Calculated properties

DFT-r2SCAN gives In<sub>3</sub>TiSn<sub>2</sub>O<sub>6</sub> (C2/m, no. 12) a volume of 15.2 Å³/atom.

SevenNet-l3i5 (machine-learned potential) gives Ca2TaNb3Ru6 (I4mm) a volume of 17.3 Å³/atom.

DFT-PBEsol predicts that Co<sub>2</sub>B (I4/mcm, no. 140) has a volume of 8.4 Å³/atom. When it is measured, the volume is 8.85 Å³/atom (diffraction).

DFT (LDA) predicts that Mg<sub>6</sub>SiCTe<sub>2</sub> (Fm-3m, no. 225) has a volume of 20.5 Å³/atom.

DFT-r2SCAN predicts that ordered NaNbSe<sub>1.5</sub>S<sub>0.5</sub> (P3m1, no. 156) has a volume of 19.8 Å³/atom.

BLYP predicts that TaNbO<sub>5</sub> (Pmc2<sub>1</sub>, no. 26) has a volume of 18.0 Å³/atom.

DFT-r2SCAN predicts that GdYCuO<sub>4</sub> (Cmcm, no. 63) has a volume of 12.5 Å³/atom.

r²SCAN+D3(BJ) gives Ge<sub>3</sub>As<sub>2</sub>P (C2/m, no. 12) a volume of 22.7 Å³/atom.

DFT-r2SCAN gives InAlBP<sub>3</sub> (Pmn2<sub>1</sub>, no. 31) a volume of 18.7 Å³/atom.

DFT-r2SCAN gives BaCrS<sub>2</sub> (P4/nmm, no. 129) a volume of 24.4 Å³/atom.

MACE-MPA-0 (machine-learned potential) predicts that Cr4ZnC2P (P-6m2) has a volume of 10.8 Å³/atom.

DFT-r2SCAN predicts that Mg<sub>3</sub>WN<sub>4</sub> (C2/m, no. 12) has a volume of 12.1 Å³/atom.

DFT-r2SCAN gives ordered Sn<sub>0.2</sub>Ge<sub>0.8</sub> (I4<sub>1</sub>/a, no. 88) a volume of 25.1 Å³/atom.

PET-OMat-S (machine-learned potential) predicts that Y2Sc2Ag3Hg5 (P1) has a volume of 22.2 Å³/atom.

DFT-r2SCAN predicts that KInAu<sub>2</sub>I<sub>4</sub> (I222, no. 23) has a volume of 39.1 Å³/atom.

DFT-r2SCAN predicts that TiVMo<sub>2</sub>N<sub>4</sub> (P-6m2, no. 187) has a volume of 9.5 Å³/atom.

DFT (LDA) gives Nb<sub>2</sub>WSiGe (Pmc2<sub>1</sub>, no. 26) a volume of 15.4 Å³/atom.

DFT-PBEsol gives Sr2Au3 (Cmcm) a volume of 26.4 Å³/atom.

DFT-r2SCAN gives CsTlF<sub>2</sub> (C2/m, no. 12) a volume of 24.8 Å³/atom.

DFT-PBEsol predicts that K4I3Cl (Pm-3m) has a volume of 40.6 Å³/atom.

MACE-MPA-0 (machine-learned potential) predicts that Au8Ga2Sb (C2/m) has a volume of 18.8 Å³/atom.

MACE-MPA-0 (machine-learned potential) predicts that MnNi<sub>5</sub>Ga<sub>2</sub> (Fmmm, no. 69) (remark: doubtful: it relaxed to a cell whose proportions differ from the given one's by over 8%) has a volume of 12.0 Å³/atom.

PET-OMat-S (machine-learned potential) gives CoRhNi<sub>6</sub>Cu<sub>6</sub> (Pm, no. 6) a volume of 11.5 Å³/atom.

DFT-r2SCAN gives CuGeNO (Pmc2<sub>1</sub>, no. 26) a volume of 13.2 Å³/atom.